YCu2As2 (P-3m1, No. 164); optB88-vdW; density of states within about 0.2 eV of the Fermi energy: 0.448 states/eV per atom
HfAuCu4 (F-43m, No. 216), under biaxial strain of -1% in the (001) plane; PBEsol; lowest ω_opt(Γ) (< 0 if imaginary): 102.7 cm^-1
PtAg (P-3m1); optPBE-vdW; atomic volume: 17 A^3/atom
ZnIn2SiN4 (I-42m, No. 121); WC; calculated bandgap energy: 0.9 eV
PtSe2Cl6 (P-1, No. 2); rVV10; formation energy from the elements: -0.5 eV atom⁻¹
YSc2InN4 (P4/mmm), -1% biaxial strain in the (001) plane; MACE-MPA-0 (machine-learned potential) (remark: without LO-TO splitting); maximum zone-center phonon frequency (no LO-TO splitting): 511 cm^-1
LiNbOsPb (F-43m); SevenNet-l3i5+D3(BJ) (machine-learned potential) (remark: without LO-TO splitting); maximum zone-center phonon frequency (no LO-TO splitting): 351 cm^-1
Sc4SnSiO4 (Cmmm, No. 65); optPBE-vdW; density of states within about 0.4 eV of the Fermi energy: 0.218 states/eV per atom
Rb2SrCdCl6 (Fm-3m); PBEsol+D3(BJ) (remark: without LO-TO splitting); maximum zone-center phonon frequency (no LO-TO splitting): 308 cm^-1
ScPt2Ag (I4/mmm, No. 139); r2SCAN; density of states within about 0.2 eV of the Fermi energy: 0.328 states/eV per atom; ⟨vF⟩: 6.563 10⁵ m/s; directionally averaged bare plasma frequency: 5.011 eV; Drude ħω_p (ab-plane component): 4.833 eV; intraband plasma energy for polarisation parallel to the c axis: 5.351 eV; direction-averaged ρλ: 14.29 10⁻¹⁶ Ω m²
ordered Ta0.75Nb0.25Te2 (R-3m, No. 166); BEEF-vdW; formation energy from the elements: -0.3 eV atom⁻¹
MgRuAl (Pmmm, No. 47); r2SCAN-L; density of states within about 0.2 eV of the Fermi energy: 0.405 states/eV per atom; ⟨vF⟩: 6.186 10⁵ m/s; spin polarization near the Fermi level: -6.80 %; maximum local spin moment: 0.291 μ_B
AgGePSe (R3m); r2SCAN; atomic volume: 23 A^3/atom
TaNb5Ru2 (I4/mmm); PBEsol; density of states within about 0.2 eV of the Fermi energy: 0.622 states/eV per atom
Ni2Te (Cmcm, No. 63); r2SCAN+rVV10; density of states within about 0.2 eV of the Fermi energy: 1.060 states/eV per atom
Na3Mg2BiO6 (C2/m, No. 12); r2SCAN-L; atomic volume: 11 A^3/atom
YGaAl3N5 (Imm2, No. 44), under biaxial strain of +0.5% in the (100) plane; PBEsol; lowest ω_opt(Γ) (< 0 if imaginary): 85.87 cm^-1; mean clamped-ion dielectric constant: 5.711; directionally averaged long-wavelength refractive index: 2.390
rock-salt magnesium selenide, uniaxial [001] strain of +2.4%; LDA; lowest ω_opt(Γ) (< 0 if imaginary): 146.1 cm^-1; mean clamped-ion dielectric constant: 6.720; directionally averaged long-wavelength refractive index: 2.592; Δn (ne − no): 0.018 [measured: unstrained MgSe (rock salt, Fm-3m): electronic permittivity 5.9, refractive index 2.44 (at 589 nm)]
BeCd2ZnSe4 (R3m); r2SCAN; atomic volume: 24 A^3/atom
ScTiNO2 (I2_12_12_1, No. 24); PBEsol+DMFT; highest long-lived on-site d-electron moment in the paramagnetic (PM) phase: 0.049 μ_B; maximum instantaneous local moment of a d shell: 1.248 μ_B
PtAl3 (Pmmn, No. 59); HSE06; calculated bandgap energy: 0.0 eV
TiHg (Pmma, No. 51); PBEsol (remark: without LO-TO splitting); maximum zone-center phonon frequency (no LO-TO splitting): 229 cm^-1
Au (Fm-3m), +3% uniaxial strain along [001], other dimensions held; PBEsol; calculated bandgap energy: 0.0 eV [measured: unstrained Au (Fm-3m): band gap 0 eV (a metal, no gap)]
BaH2CdO2Cl2 (P3m1, No. 156); PBEsol; lowest ω_opt(Γ) (< 0 if imaginary): 38.45 cm^-1; mean clamped-ion dielectric constant: 3.458; directionally averaged long-wavelength refractive index: 1.860; Δn (ne − no): -0.049